Calculated properties

K2CdCl4 (100) [No. 12], 22.9 Å thick film by r2SCAN+D3(BJ) => surface energy 0.31 J/m2
HgTl2SnI4 [No. 12], magnesium substituting for thallium, Mg doping level: 25% by DD-r2SCANH (remark: doubtful: the cells may differ in a second way, such as a distortion that only some of them made, so their differences needn't come from the stated change) => computed widest gap near the Fermi level 1.520 eV, computed gap between filled and empty levels 1.326 eV, net spin moment of the cell 1 μB, largest spin moment on one atom 0.352 μB
K2AcBiSe4 [No. 10], barium substituting for actinium, 1/4 substitution by HSE06 hybrid DFT => computed widest gap near the Fermi level 2.179 eV, computed gap between filled and empty levels 0.000 eV
Ag3Zn3Ga2 [C2/m] by PET-OMAD-S (machine-learned potential) (remark: doubtful: it relaxed to a cell whose proportions differ from the given one's by over 8%) => lowest optical phonon at the zone centre (negative if imaginary) 45.68 cm⁻¹
Hf2ZrNbN4 [No. 119] by PET-OMAD-S (machine-learned potential) (remark: without LO-TO splitting) => top optical phonon 552 cm-1
In6P5As [No. 25], neutral vacancy on the phosphorus sublattice (site 1 of 3), supercell of 24 atoms by HSE06 hybrid DFT (remark: doubtful) => net spin moment of the cell 0.500 μB, largest spin moment on one atom 0.083 μB
Cs3KSc2In2O8 [No. 12] by r2SCAN meta-GGA => energy of formation -2.26 eV/atom
WMoS3Te [No. 8], ultrathin sheet, 1-layer slab by HSE06@PBE => computed smallest direct gap 1.894 eV
Pt2GeBi (010) [No. 57], 10.9 Å thick film by rev-vdW-DF2 => density of states within about 0.2 eV of the Fermi level 0.494 states/eV per atom
SrZn2P2 (11-20) [No. 164], 6.1 Å thick film by HLE16 => ionization energy 4.92 eV; vs expt.: SrZn2P2 (P-3m1): ionisation energy 5 eV (powder, photoelectron yield spectroscopy)
MgYAu2 [P4/mmm], neutral Au vacancy, 32-atom cell, from the pure elements by LAK (remark: doubtful: it includes the strain energy of another functional's geometry) => defect formation energy 1.36 eV
Y2Ni2Sn, thin film exposing the (010) face, thickness of about 11 Å, with substitution of the outermost Ni by Au by AM05 => work function 3.74 eV
tin(II) sulfide [No. 83], selenium substituting for sulfur (site 1 of 2), 1/16 substitution by rev-vdW-DF2 (remark: doubtful: it includes the strain energy of another functional's geometry) => substitution energy 0.23 eV
In3Ga3N4As2 [P3m1], neutral In vacancy (site 2 of 3), 36-atom cell by r2SCAN meta-GGA => mean outward shift of the defect site's first shell of neighbours 0.450 Å, largest shift of a host atom 2.208 Å
EuPt2Si2 [No. 69], neutral europium on the platinum site, supercell of 30 atoms by DFT (PBEsol) => spin polarisation near the Fermi level 9.09 %, net spin moment of the cell 6.763 μB, largest spin moment on one atom 6.662 μB
IrGe4 [No. 152] by vdW-DF3-opt2 => density of states within about 0.4 eV of the Fermi level 0.269 states/eV per atom
Rh6CoPt2, thin film exposing the (100) face, about 11 Å thick, orientation given in the ordered crystal's axes, with ruthenium in place of the outermost rhodium by DFT (PBEsol) => work function 4.81 eV
CaMg2Cu4 (100) [No. 139], 13.1 Å thick film by r2SCAN+rVV10 => density of states within about 0.2 eV of the Fermi level 0.410 states/eV per atom
Ba3Sr4O7 [No. 71], calcium substituting for strontium (site 2 of 2), 1/8 substitution by HSE06 hybrid DFT => substitution energy -0.02 eV
Pb4SnS5 [No. 12], neutral vacancy on the lead sublattice (site 1 of 2), supercell of 30 atoms by HSE06 hybrid DFT => computed widest gap near the Fermi level 0.905 eV, computed gap between filled and empty levels 0.905 eV; vs expt.: undoped Pb0.8Sn0.2S (alloy, Pnma): band gap 1.22 eV (295 K, diffuse reflectance)
LaPd4Al [Cmmm], neutral La interstitial, 36-atom cell, from the pure elements by PET-MAD-S 1.6 (machine-learned potential) => defect formation energy 1.80 eV
sodium hexatitanate [No. 12], neutral vacancy on the oxygen sublattice (site 1 of 7), 42-site supercell, all Δμ = 0 relative to the elemental phases by r2SCAN meta-GGA (remark: doubtful) => defect formation energy 6.06 eV
Ta2RuCo3Ni2 [No. 65] by SevenNet-l3i5 (machine-learned potential) => shear modulus (Hill average) 59.59 GPa, Young's modulus (Hill average) 165.0 GPa, highest zone-centre vibration of the computed cell 259.6 cm⁻¹, energy of mixing from Ta2RuCo5 and Ta2RuNi5 in the Cmmm structure 13.74 meV/atom, Poisson's ratio (Hill average) 0.385, longitudinal speed of sound in a polycrystal 5.072 km/s
Pt8Ga [No. 139], nickel substituting for platinum (next to 2 Ga and 10 Pt), 1/24 substitution by r2SCAN meta-GGA => lattice constant a 8.278 Å, lattice constant c 3.936 Å, mean distance from the doped site to its 12 nearest neighbours 2.723 Å, change in volume per atom -0.913 %